We ran the RPA on formation and cohesion (on r2SCAN's orbitals) on MnCo5Ga2 (I4/mmm) (remark: from α-Mn and ferromagnetic hcp Co) and found that its formation energy by the RPA is -0.05 eV per atom.
We ran the RPA on formation and cohesion (on r2SCAN's orbitals) on ordered Sr0.5Ca0.5O2 (P4/mmm) and found that its formation energy by the RPA is -2.12 eV per atom and its cohesive energy by the RPA is 4.27 eV per atom.
We ran the RPA on formation and cohesion (on r2SCAN's orbitals) on A-type Y2O3 and found that its formation energy by the RPA is -3.86 eV per atom and its cohesive energy by the RPA is 7.04 eV per atom. In the lab, Y2O3 (C) shows a formation enthalpy of -1905.3 kJ/mol (298 K). In the lab, Y2O3 (Ia-3) shows a cohesive energy of 7.21 eV per atom (with the zero-point motion left in, extrapolated to 0 K, from enthalpies of formation and atomisation).
When SiSeS (P21/c) is calculated with the RPA on formation and cohesion (on r2SCAN's orbitals), the formation energy by the RPA is -0.64 eV per atom and the cohesive energy by the RPA is 3.83 eV per atom.
When Sc6Co2Ge (Immm) is calculated with the RPA on formation and cohesion (on r2SCAN's orbitals) (remark: from ferromagnetic hcp Co), the formation energy by the RPA is -0.39 eV per atom.
When Sr3(BO3)P (P63/mmc) is calculated with the RPA on formation and cohesion (on r2SCAN's orbitals), the formation energy by the RPA is -2.59 eV per atom and the cohesive energy by the RPA is 5.20 eV per atom.
We ran the RPA on formation and cohesion (on r2SCAN's orbitals) on Ca4As2S (I-42d) (remark: from grey As) and found that its formation energy by the RPA is -1.59 eV per atom.
We ran the RPA on formation and cohesion (on r2SCAN's orbitals) on Mg3TeO6 (R-3) and found that its formation energy by the RPA is -2.42 eV per atom and its cohesive energy by the RPA is 4.52 eV per atom.
When KBi2CuS4 (Cmc21) is calculated with the RPA on formation and cohesion (on r2SCAN's orbitals), the formation energy by the RPA is -0.64 eV per atom.
When Al2CS (R-3m) is calculated with the RPA on formation and cohesion (on r2SCAN's orbitals), the formation energy by the RPA is -0.80 eV per atom and the cohesive energy by the RPA is 4.87 eV per atom.
When AuNbS2 (P-6m2) is calculated with the RPA on formation and cohesion (on r2SCAN's orbitals), the formation energy by the RPA is -0.89 eV per atom and the cohesive energy by the RPA is 4.82 eV per atom.
When La2Cu6P5 (I4/mmm) is calculated with the RPA on formation and cohesion (on r2SCAN's orbitals), the formation energy by the RPA is -0.576 eV per atom.
When Ti3O2 (R-3c) is calculated with the RPA on formation and cohesion (on r2SCAN's orbitals) (remark: from hcp Ti), the formation energy by the RPA is -2.18 eV per atom.
When α-As2Te3 (C2/m) is calculated with the RPA on formation and cohesion (on r2SCAN's orbitals), the formation energy by the RPA is 0.00 eV per atom and the cohesive energy by the RPA is 2.46 eV per atom. Experimentally, it has a formation enthalpy of -9 kcal/mol (298 K) and a cohesive energy of 2.64 eV per atom (heats of formation).
When Ti2Rh6B (Fm-3m) is calculated with the RPA on formation and cohesion (on r2SCAN's orbitals) (remark: from hcp Ti), the formation energy by the RPA is -0.68 eV per atom.
When KLiBeF4 (P63) is calculated with the RPA on formation and cohesion (on r2SCAN's orbitals), the formation energy by the RPA is -3.318 eV per atom.
When SrAs2O6 (P-31m) is calculated with the RPA on formation and cohesion (on r2SCAN's orbitals) (remark: from grey As), the formation energy by the RPA is -2.059 eV per atom.
When MgCu4Sn (F-43m) is calculated with the RPA on formation and cohesion (on r2SCAN's orbitals) (remark: from white Sn), the formation energy by the RPA is -0.174 eV per atom.
When SrBe3O4 (P-62c) is calculated with the RPA on formation and cohesion (on r2SCAN's orbitals), the formation energy by the RPA is -3.06 eV per atom and the cohesive energy by the RPA is 5.68 eV per atom.
We ran the RPA on formation and cohesion (on r2SCAN's orbitals) on ScIn7 (Fm-3m) (remark: from fcc In) and found that its formation energy by the RPA is -0.13 eV per atom.
When NaHfSe2 (R-3m) is calculated with the RPA on formation and cohesion (on r2SCAN's orbitals), the formation energy by the RPA is -1.41 eV per atom and the cohesive energy by the RPA is 4.43 eV per atom.
We ran the RPA on formation and cohesion (on r2SCAN's orbitals) on Ba3N2 (R-3c) and found that its formation energy by the RPA is -0.436 eV per atom and its cohesive energy by the RPA is 3.42 eV per atom. In experiments on Ba3N2 (phase not stated), the formation enthalpy is -90.7 kcal/mol (298 K).
We ran the RPA on formation and cohesion (on r2SCAN's orbitals) on LiCuIn2Se4 (I-4) (remark: from fcc In) and found that its formation energy by the RPA is -0.796 eV per atom.
When Sr2O(CN2) (Pnma) is calculated with the RPA on formation and cohesion (on r2SCAN's orbitals), the formation energy by the RPA is -1.52 eV per atom and the cohesive energy by the RPA is 5.22 eV per atom.
We ran the RPA on formation and cohesion (on r2SCAN's orbitals) on Y2AsS (R-3m) (remark: from grey As) and found that its formation energy by the RPA is -2.03 eV per atom.
We ran the RPA on formation and cohesion (on r2SCAN's orbitals) on L10 MnPd (remark: from α-Mn) and found that its formation energy by the RPA is -0.584 eV per atom.
When PbZrF6 (Cmme) is calculated with the RPA on formation and cohesion (on r2SCAN's orbitals) (remark: from hcp Zr), the formation energy by the RPA is -3.38 eV per atom.
We ran the RPA on formation and cohesion (on r2SCAN's orbitals) on BaCa2Ti2H14 (I4/mmm) (remark: from hcp Ti) and found that its formation energy by the RPA is -0.51 eV per atom.
When Ba3Sr4O7 (R-3m) is calculated with the RPA on formation and cohesion (on r2SCAN's orbitals), the formation energy by the RPA is -2.91 eV per atom and the cohesive energy by the RPA is 4.96 eV per atom.
We ran the RPA on formation and cohesion (on r2SCAN's orbitals) on NaSCN (Pnma) and found that its formation energy by the RPA is -0.45 eV per atom and its cohesive energy by the RPA is 4.36 eV per atom. In experiments on it, the formation enthalpy is -174.5 kJ/mol, or -0.4521 eV/atom (298.15 K).
When CN (P63/mmc) is calculated with the RPA on formation and cohesion (on r2SCAN's orbitals), the formation energy by the RPA is 0.39 eV per atom and the cohesive energy by the RPA is 5.54 eV per atom.
We ran the RPA on formation and cohesion (on r2SCAN's orbitals) on NaMgVO4 (Cmcm) and found that its formation energy by the RPA is -2.59 eV per atom.